Calculated properties

Crystal; Symmetry; Case; Functional; Result; measured
iridium silicide IrSi; Pm-3m; -; LDA (VWN); "density of states within about 0.2 eV of the Fermi level 1.137 states/eV per atom; mean Fermi velocity 3.473 10⁵ m/s"; -
LaPd5 intermetallic; P6/mmm; -; rSCAN; volume 18 Å³ per atom; volume = 17.97 Å³/atom (diffraction)
ordered In0.875Al0.125N; Cm; -; HSE06; computed band gap 1.1 eV; -
zinc selenide ZnSe; P63mc; in the unit cell of ZnS; Stillinger-Weber (force field); elastic constant C44 66.14 GPa; -